DFT results

trigonal TaNbVN3 (No. 156), (0001)-plane biaxial strain: +1% | WC | atomic volume 10.2 Å³/atom
monoclinic CoCuInSb (No. 10), uniaxial strain ε = -0.8% along [010] | MACE-MPA-0 (machine-learned potential) | atomic volume 18.1 Å³/atom
orthorhombic SrAg2SnS4 (No. 23), uniaxial strain ε = -2.4% along [010] | MS0 | atomic volume 24.4 Å³/atom
PbSiO3 (Pm-3m) | MS2 | atomic volume 10.2 Å³/atom [experiment: PbSiO3 (P2/c): volume 14.79 Å³/atom (diffraction)]
orthorhombic MgCd3O4 (No. 65), P2/m ordered phase | DFT (PBEsol) | atomic volume 12.1 Å³/atom
trigonal LuAlSi2 (No. 164) | DFT (PBEsol) | atomic volume 18.3 Å³/atom
tetragonal La2CoGa8 (No. 123), uniaxial strain ε = +2% along [100] | DFT (PBEsol) | atomic volume 19.4 Å³/atom
tetragonal Ti4Ag3Au5 (No. 107) | MACE-MPA-0 (machine-learned potential) (remark: doubtful: it relaxed to a cell whose proportions differ from the given one's by over 8%) | atomic volume 17.6 Å³/atom
RuTeSe (P2/m) | PET-OMat-S (machine-learned potential) | atomic volume 21.2 Å³/atom
NaBiTi2O6 (R3) | PET-OMAD-S (machine-learned potential) | atomic volume 11.6 Å³/atom
tetragonal rutile VO2, uniaxial strain ε = -3% along [110] | DFT (r2SCAN) | atomic volume 9.6 Å³/atom [experiment: unstrained VO2 (P42/mnm): volume 9.77 Å³/atom (diffraction)]
HfZrTiTe6 (Cm) | rev-vdW-DF2 | atomic volume 28.8 Å³/atom
monoclinic SnGeSSe3 (No. 11), (100)-plane biaxial strain: +3% | rev-vdW-DF2 (remark: doubtful: it relaxed to a cell whose proportions differ from the given one's by over 8%) | atomic volume 24.1 Å³/atom
trigonal Cd2Al2O4Se (No. 164) | r2SCAN+D3(BJ) | atomic volume 13.4 Å³/atom
orthorhombic V3GeO8 (No. 71) | PET-OMat-S (machine-learned potential) | atomic volume 10.2 Å³/atom
trigonal TiPtS2Se2 (No. 164), (11-20)-plane biaxial strain: -2.25% | r2SCAN+rVV10 | atomic volume 20.1 Å³/atom
monoclinic Ir3AgCu4 (No. 8), (001)-plane biaxial strain: +0.5% | DFT (r2SCAN) | atomic volume 13.5 Å³/atom
monoclinic AuAg (No. 11) | DFT (r2SCAN) | atomic volume 17.4 Å³/atom
orthorhombic TiTaCo4Pt2 (No. 25) | DFT-LDA (remark: doubtful) | atomic volume 12.3 Å³/atom
tetragonal SnGe3Se4 (No. 139) | DFT (PBEsol) | atomic volume 22.8 Å³/atom
orthorhombic C2N2Te (No. 64) | MACE-MPA-0+D3(BJ) (machine-learned potential) (remark: doubtful: it relaxed to a cell whose proportions differ from the given one's by over 8%) | atomic volume 24.6 Å³/atom
tetragonal RuIr6Ni (No. 123) | HSE12s | atomic volume 13.4 Å³/atom
cubic Mo3Rh (No. 223) | DFT-LDA | atomic volume 14.7 Å³/atom
HfCo7 (P-6m2) | DFT (r2SCAN) | atomic volume 11.8 Å³/atom